Simulation summary

2H-CuGaO2 in P63/mmc by r2SCAN => ΔEf -1.51 eV per atom
AlBP2 in P3m1, +1.5% uniaxial strain along [1-100], other dimensions held by r2SCAN+D3(BJ) => calculated bandgap 0.74 eV
rhombohedral SnPb3STe3 in R3m, no. 160 by r2SCAN (remark: without LO-TO splitting) => highest optical phonon frequency at Γ 184 cm^-1
cubic Sr-Pd-Zn compound SrPdZn4 in F-43m, no. 216 by PBEsol (remark: without LO-TO splitting) => highest optical phonon frequency at Γ 258 cm^-1
triclinic Hf3Ba3Sb2P4 in P-1, no. 2 by SevenNet-l3i5 (machine-learned potential) => transverse elastic wave velocity in the polycrystal 2.151 km/s, ΘD (elastic) 237.4 K
cubic Au-Li-Zn compound AuLi2Zn in F-43m, no. 216 by PBEsol => ΔEf -0.42 eV per atom
rhombohedral Sr-Au-Cd compound SrAu2Cd in R-3m, no. 166 by SCAN => density of electronic states g(E) within roughly 0.2 eV on either side of the Fermi level 0.379 states/eV per atom, Fermi velocity averaged over the Fermi surface 8.697 10⁵ m/s
CaCu2Sn2 in C2/m by PBEsol => volume 20.7 Å3/atom
tetragonal BaSr2BN3 in P4/mmm, no. 123 by r2SCAN => volume 19.1 Å3/atom
orthorhombic HfNbN (hafnium niobium nitride) in Cmmm, no. 65 by HSE06 => volume 14.4 Å3/atom
cubic K6OTe2 in Fm-3m, no. 225 by SevenNet-l3i5 (machine-learned potential) => K0 14 GPa
tetragonal Sc-Co compound Sc4Co in I4/m, no. 87 by PBEsol (remark: without LO-TO splitting) => highest optical phonon frequency at Γ 239 cm^-1
tetragonal Sc-Ta-Ti-Fe compound ScTaTiFe3 in I4/mmm, no. 139 by LDA (remark: doubtful: it includes the strain energy of another functional's geometry) => ΔEf -0.39 eV per atom
Ni8AgAu in P2/m by HSE06 (remark: doubtful: the cell isn't fully relaxed) => density of electronic states g(E) within roughly 0.2 eV on either side of the Fermi level 0.246 states/eV per atom, spin polarisation near the Fermi level -18.83 %, maximum spin magnetic moment on a single atom 1.163 Bohr magnetons
tetragonal Mg3SnSe4 (magnesium tin selenide) in I-42m, no. 121 by LDA (remark: doubtful) => me* 0.56 m₀
rhombohedral TaBiSrBaO6 in R3, no. 146 by r2SCAN => ΔEf -2.76 eV per atom
Mg2SeTe in P3m1, -1.5% biaxial strain in the (0001) plane by PBEsol on HSE06 bands + SOC => direction-averaged μe at 300 K 313.2 cm²/(V s), mean mobility of electrons parallel to the strained plane at T = 300 K 306.4 cm²/(V s), out-of-plane electron mobility at 300 K under in-plane strain 326.9 cm²/(V s), μh (300 K, directional average) 38.64 cm²/(V s), average hole mobility in the strained plane at 300 K 56.70 cm²/(V s), hole mobility perpendicular to the strained plane at 300 K 2.516 cm²/(V s)
SnSi9 in R3m by PET-MAD-S 1.6 (machine-learned potential) => K0 80 GPa
rhombohedral CuHfO3 (copper hafnium oxide) in R3c, no. 161 by mBEEF => net magnetization 0.20 μB per atom
trigonal SnGeSiO6 in P312, no. 149 by HSE06 => volume 9.5 Å3/atom
Sr2SnO4 in Cmce, -3% biaxial strain in the (100) plane, other dimensions held by PBEsol (remark: without LO-TO splitting) => highest optical phonon frequency at Γ 798 cm^-1
hexagonal Zr-Ni-Sn compound ZrNi2Sn in P63/mmc, no. 194, lattice parameters set to ZrNi2Al values by WC => density of electronic states g(E) within roughly 0.2 eV on either side of the Fermi level 0.711 states/eV per atom
tetragonal Mo-Ni compound Mo2Ni in I4/mcm, no. 140 by BEEF-vdW => ΔEf 0.09 eV per atom
L12 Ni3Ge in Pm-3m, no. 221 by r2SCAN+SOC => density of electronic states g(E) within roughly 0.2 eV on either side of the Fermi level 0.589 states/eV per atom
Zr3N2 in R-3m by r2SCAN (remark: without LO-TO splitting) => highest optical phonon frequency at Γ 481 cm^-1
tetragonal Ga2Se2Te in I41md, no. 109, (100) biaxial strain, ε = +4.5% by r2SCAN => length of lattice vector c 11.31 Å, calculated density 4.497 g/cc, mean nearest-neighbour distance 2.485 Å, d_min(Te–first shell) 2.559 Å, longest Te bond length in the first coordination shell 2.598 Å, lattice strain Δd/d0 of the (100) planes -1.504 %; vs measured: unstrained Ga2Se2Te (I41md): a = 7.261, c = 10.72 Å (diffraction)
tetragonal MgCuCd2Se4 (magnesium copper cadmium selenide) in I-42m, no. 121 by r2SCAN => density of electronic states g(E) within roughly 0.4 eV on either side of the Fermi level 0.612 states/eV per atom, maximum zone-centre vibrational frequency of the computational cell 275.8 cm^-1
AuCd-type PtNb, +1.6% axial strain in the [001] direction by r2SCAN+D3(BJ) => volume 16.1 Å3/atom
rhombohedral ordered GaTe0.5Se0.25S0.25 in R3m, no. 160 by r2SCAN+rVV10 => ΔEf -0.53 eV per atom
orthorhombic ordered In0.5Ga0.5P0.5Sb0.5 in Pmm2, no. 25, (100) biaxial strain, ε = +3% by PET-OMat-S (machine-learned potential) => κl,avg (300 K) 11.26 W m⁻¹ K⁻¹, κl,avg (300 K, no isotope scattering) 11.40 W m⁻¹ K⁻¹
Pd2CuAs in Fm-3m by HISS+SOC => calculated bandgap 0.00 eV
tetragonal ZrScSb (zirconium scandium antimonide) in P4/nmm, no. 129 by PET-OMAD-S (machine-learned potential) => volume 21.8 Å3/atom